DFT results

Formula & Space group & Case & Method & Remark & Result & expt. \\
\hline
Mg$_{3}$TaS$_{4}$ & Cmmm, No. 65 & - & MACE-MPA-0 (machine-learned potential) & - & wavenumber of the lowest-lying optical phonon at the Brillouin zone centre (negative if imaginary) 54.43 cm⁻¹ & - \\
Ti$_{3}$Cu & Pm$\bar{3}$m, No. 221 & -1% biaxial strain in the (110) plane & rSCAN & - & density of states N(E) averaged over approximately E$_{F}$ ± 0.2 eV 1.518 states/eV per atom; avg. Fermi velocity v$_{F}$ 1.681 10⁵ m/s & - \\
Mn$_{3}$Sn$_{2}$ & Pnma, No. 62 & - & HSE12 & doubtful & V/N 21.2 Å3/atom & - \\
Ne & Fm-3m & - & rVV10 & - & theoretical lowest direct bandgap 11.75 eV & Ne (Fm-3m): band gap 21.58 eV (at an unstated temperature, by optical transmission, on a film) \\
Sn$_{2}$PtS$_{6}$ & P$\bar{3}$m1, No. 164 & - & r2SCAN & doubtful: it includes the strain energy of another functional's geometry & E$_{f}$ -0.49 eV/atom & - \\
KScO2 & P63/mmc & at 10 GPa & PBEsol & - & elastic tensor component C$_{33}$ 268.4 GPa; elastic tensor component C$_{44}$ 66.25 GPa; isotropic Poisson ratio (VRH) 0.270; longitudinal wave speed c$_{L}$ in a polycrystal 8.178 km/s; polycrystalline shear wave velocity 4.593 km/s; Debye characteristic temperature from elastic data 656.4 K & - \\
FeCo$_{5}$ & Cmmm, No. 65 & - & PBEsol & - & V/N 10.6 Å3/atom & - \\
AtBr$_{2}$F & Cmc2$_{1}$, No. 36 & - & r2SCAN+D3(BJ) & - & theoretical band gap 1.44 eV & - \\
SnVF$_{5}$ & Immm, No. 71 & spins ferromagnetic & r2SCAN & - & E$_{f}$ -2.83 eV/atom & - \\
AuGaGeSe$_{4}$ & I$\bar{4}$, No. 82 & - & PBEsol & - & D$_{calc}$ 6.420 g/cc; average distance from each atom to its closest neighbor 2.432 angstrom; a 5.625 angstrom; lattice parameter c 10.71 angstrom; average distance from the Au site to its 4 nearest neighbors 2.575 angstrom & - \\
CaAs & P$\bar{6}$2m, No. 189 & - & LDA & - & E$_{f}$ -1.14 eV/atom & - \\
ordered CuAl$_{0.5}$Ga$_{0.5}$O$_{2}$ & R$\bar{3}$m, No. 166 & - & r2SCAN & - & G$_{H}$ 76.32 GPa; VRH-averaged elastic modulus E 200.8 GPa; elastic tensor component C$_{11}$ 286.2 GPa; elastic tensor component C$_{12}$ 88.12 GPa; elastic tensor component C$_{13}$ 100.5 GPa & - \\
TiTaIrNi$_{5}$ & Pmm2, No. 25 & -1% biaxial strain in the (010) plane & HSE06 & - & theoretical band gap 0.00 eV & - \\
FeSc$_{2}$Si$_{2}$ & P4/mbm, No. 127 & - & PBEsol+DMFT & - & largest long-lived d-shell local moment in the paramagnetic state 0.825 Bohr magnetons; highest instantaneous on-site magnetic moment of the d electrons 1.903 Bohr magnetons; quasi-particle mass in units of the bare band mass 1.706 & - \\
Al4B2N2As3P & P1 & at 15 GPa & evGW0@r2SCAN & doubtful & theoretical band gap 0.70 eV & - \\
ordered Ta$_{1.5}$Nb$_{0.5}$O$_{5}$ & P1, No. 1 & -3% uniaxial strain along [100] & GW (G0W0@PBEsol) & - & theoretical band gap 4.27 eV & - \\
NpH$_{3}$ & P$\bar{3}$m1, No. 164 & +2.4% biaxial strain in the (0001) plane & GAM & - & theoretical band gap 0.00 eV & - \\
MgCd3Zr4Bi4 & Amm2 & - & PET-OMat-S (machine-learned potential) & - & bulk modulus 55 GPa & - \\
RuCu3Ga5 & I-4m2 & at 10 GPa & r2SCAN & - & a 3.827 angstrom; lattice parameter c 17.70 angstrom; D$_{calc}$ 8.205 g/cc; average distance from each atom to its closest neighbor 2.369 angstrom; shortest Ga–X distance (X in the first shell) 2.336 angstrom; longest Ga bond length in the first coordination shell 3.034 angstrom & - \\
Pb$_{2}$CdSeO$_{6}$ & Fm$\bar{3}$m, No. 225 & - & PBEsol & without LO-TO splitting & ω$_{max}$(Γ) 710 cm⁻¹ & - \\
In$_{3}$VO$_{7}$ & R3m, No. 160 & - & PET-MAD-S 1.6 (machine-learned potential) & - & wavenumber of the lowest-lying optical phonon at the Brillouin zone centre (negative if imaginary) 13.84 cm⁻¹ & - \\
SrPtH$_{4}$ & Immm, No. 71 & +2.25% shear strain between [001] and [100] & LDA & - & hole eff. mass (directional harmonic avg.) 0.396 m0; elastic strain energy 0.295 meV per atom; shear stress τ 0.361 GPa & - \\
BaCa$_{2}$Al & Cmcm, No. 63 & - & r2SCAN & - & D$_{calc}$ 2.524 g/cc; average distance from each atom to its closest neighbor 3.317 angstrom; a 5.355 angstrom; lattice constant b 13.18 angstrom; lattice parameter c 9.118 angstrom; average distance from the Al site to its 6 nearest neighbors 3.277 angstrom & - \\
V$_{2}$CrGaO$_{6}$ & R3, No. 146 & - & r2SCAN & - & reflectance (589 nm) 17.88 %; 589 nm refractive index 2.465; extinction coefficient k at 589 nm 0.028; 193 nm refractive index 2.584; extinction coefficient k at 193 nm 1.231 & - \\